Compound; Symmetry; System; Functional; Remark; Result; experiment
trigonal AlGa₅B₂N₈; P3m1; under 3 GPa pressure; CAM-B3LYP; -; calculated minimum direct band gap 7.295 eV; -
LaC2; Fm-3m; -; DFT-r2SCAN; -; atomic volume 18 A^3/atom; LaC2 (I4/mmm): volume = 16.95 Å³/atom (diffraction)
trigonal Sc₂H₂FBr₃; P3m1; applied [112̄0]–[0001] shear of +4.5%; GW (G0W0 from r2SCAN); -; calculated bandgap 4.9 eV; -
tetragonal Pt₃MoTi₄; P4/mmm; -; LAK; doubtful: it includes the strain energy of another functional's geometry; formation enthalpy -0.8 eV/atom; -
monoclinic ZnPbMg₂Te₄; Pm; uniaxially strained by +1% along [100]; DFT-PBEsol; -; atomic volume 33 A^3/atom; -
tetragonal Al₅GaFe₄; P4/mmm; ISPIN = 1; DFT (LDA); doubtful: it includes the strain energy of another functional's geometry; relative energy vs. the run started from ferromagnetic order 14.87 meV per Fe atom; -
trigonal Pt₂Mo₂Se₅Te₃; P3m1; -; rVV10; -; electronic density of states near the Fermi level (within about 0.4 eV) 0.592 states/eV per atom; -
Al7N2P3As2; R3m; -; DFT-r2SCAN; -; "crystallographic density Dx 3.026 g cm⁻³; average nearest-neighbor distance ⟨dNN⟩ 2.184 angstrom; lattice parameter along the a axis 3.696 angstrom; c lattice constant 63.96 angstrom; mean radius of the first coordination shell around the aluminum site 2.265 angstrom"; -
rhombohedral Ga₂MgGeO₆; R3; using the MgGa₂SnO₆ cell parameters; DFT-HSE06; -; calculated bandgap 4.1 eV; -
orthorhombic GeAs₂S₂Te₂; Pmm2; under 0.5 GPa pressure; DFT-r2SCAN; -; atomic volume 25 A^3/atom; -
cubic IrMo₃N; Pm3̄m; -; PET-OMat-S (machine-learned potential); -; lowest zone-centre optic mode frequency (negative when imaginary) -71.23 1/cm; -
hexagonal GaYGe; P6₃/mmc; -; DFT-HSE06; without LO-TO splitting; highest optical phonon frequency at Γ 271 1/cm; -
CrMn3P4; Pm; -; DFT-HSE06; -; "electronic density of states near the Fermi level (within about 0.2 eV) 0.268 states/eV per atom; spin polarization near EF -8.18 %; largest local spin magnetic moment μ_spin 2.565 μ_B"; -
tetragonal Ni₉Co₂Cr; P4/mmm; -; DFT-PBEsol; without LO-TO splitting; highest optical phonon frequency at Γ 290 1/cm; -
PtTi4Al5; P4/m; +1.2% uniaxial strain along [001]; SevenNet-l3i5 (machine-learned potential); doubtful: it relaxed to a cell whose proportions differ from the given one's by over 8%; atomic volume 16 A^3/atom; -
hexagonal CuNiSr₂P₂; P6̄m2; -; DFT-r2SCAN; -; atomic volume 20 A^3/atom; -
Cu8Ru; I4/mmm; -; rMS-RPBEl; -; formation enthalpy 0.1 eV/atom; -
triclinic RuNiIr₆Rh₄; P1̄; -; HSE12s; -; calculated bandgap 0.0 eV; -
Ta2SnO6; C2/m; -0.8% biaxial strain in the (001) plane; MACE-MPA-0 (machine-learned potential); -; "ΔE vs. the undeformed cell 1.245 meV per atom; average of the two in-plane principal stresses (tension taken as positive) -1.671 GPa"; -
BaCd3O4; Cmmm; on the lattice of BaSr3O4; mBEEF; -; calculated bandgap 0.0 eV; -
rhombohedral ReBaF₆; R3̄m; -; TM; -; largest local spin magnetic moment μ_spin 2.474 μ_B; -
hexagonal CdZnZr₄C₂; P6̄m2; -; PET-MAD-S 1.6 (machine-learned potential); -; K0 106 GPa; -
Co8PtIr; P3m1; -; DFT-PBEsol; -; formation enthalpy 0.1 eV/atom; -
trigonal InAu₂Pd; P3m1; uniaxially strained by -2.25% along [112̄0]; WC; -; atomic volume 18 A^3/atom; -